Computed values

DFT-r2SCAN run on trirutile-type Al₂TeO₆ finished: electronic permittivity by r2SCAN = 3.54
DFT-r2SCAN run on ilmenite NaSbO₃ [R3̄] finished: electronic permittivity by r2SCAN = 3.10
DFT-r2SCAN run on KBeP [P6₃/mmc] finished: electronic permittivity by r2SCAN = 5.70
DFT-r2SCAN run on AcBr₂Cl [Cmcm] finished: electronic permittivity by r2SCAN = 3.61
DFT-r2SCAN run on K2PdH4 [I4/mmm] finished: electronic permittivity by r2SCAN = 2.78
DFT-r2SCAN run on defect chalcopyrite CdGa2Te4 [I-4] finished: electronic permittivity by r2SCAN = 8.71
DFT-r2SCAN run on Zn₂Mo₃O₈ [P6₃mc] finished: electronic permittivity by r2SCAN = 6.20
DFT-r2SCAN run on columbite-type CaNb₂O₆ finished: electronic permittivity by r2SCAN = 4.41
DFT-r2SCAN run on CsWO₃F [Cm] finished: electronic permittivity by r2SCAN = 3.67
DFT-r2SCAN run on ZnInGaSe₄ [I4̄] finished: electronic permittivity by r2SCAN = 6.84
DFT-r2SCAN run on K₂TeS₂ [Imm2] finished: electronic permittivity by r2SCAN = 5.06
DFT-r2SCAN run on epsilon-GaSe finished: electronic permittivity by r2SCAN = 6.79; vs experiment: electronic permittivity = 7.3 (ε, single crystal, in the basal plane, 298 K, near 1 um, interference fringes)
DFT-r2SCAN run on LuSI [Pmmn] finished: electronic permittivity by r2SCAN = 4.57
DFT-r2SCAN run on GeF₃ [P2₁/c] finished: electronic permittivity by r2SCAN = 2.40
DFT-r2SCAN run on HgTaO₃ [P3̄1m] finished: electronic permittivity by r2SCAN = 4.57
DFT-r2SCAN run on SrCu₂O₂ [I4₁/amd] finished: electronic permittivity by r2SCAN = 5.53
DFT-r2SCAN run on Rb₂GaBrF₄ [P4/mmm] finished: electronic permittivity by r2SCAN = 2.44
DFT-r2SCAN run on Sr₆N₃HI₂ [P3̄m1] finished: electronic permittivity by r2SCAN = 5.08
DFT-r2SCAN run on ordered Hg₀.₂₅Zn₀.₇₅O [I4̄m2] finished: electronic permittivity by r2SCAN = 4.79
DFT-r2SCAN run on LuSbO₄ [I4₁/a] finished: electronic permittivity by r2SCAN = 4.24
DFT-r2SCAN run on YZnAsO [P4/nmm] finished: electronic permittivity by r2SCAN = 8.84
DFT-r2SCAN run on TlH₃S₂ [Pmma] finished: electronic permittivity by r2SCAN = 4.21
DFT-r2SCAN run on BaSrYSbO₆ [F4̄3m] finished: electronic permittivity by r2SCAN = 3.81
DFT-r2SCAN run on CdZr(BO₃)₂ [R3̄] finished: electronic permittivity by r2SCAN = 3.64
DFT-r2SCAN run on Li₂MgZrS₄ [C2/m] finished: electronic permittivity by r2SCAN = 6.51
DFT-r2SCAN run on MgGa2SiN4 [Pmn21] finished: electronic permittivity by r2SCAN = 4.70
DFT-r2SCAN run on K₂AuAs [Cmcm] finished: electronic permittivity by r2SCAN = 6.62
DFT-r2SCAN run on Sr₃Sc₂O₅I₂ [Cmmm] finished: electronic permittivity by r2SCAN = 3.79
DFT-r2SCAN run on NaCl-type NaI finished: electronic permittivity by r2SCAN = 3.21; vs experiment: electronic permittivity = 2.93
DFT-r2SCAN run on SrGa₂I₄ [C2/m] finished: electronic permittivity by r2SCAN = 5.64
DFT-r2SCAN run on BaAg₂SiS₄ [I4̄2m] finished: electronic permittivity by r2SCAN = 5.75
DFT-r2SCAN run on α-HfNI finished: electronic permittivity by r2SCAN = 5.68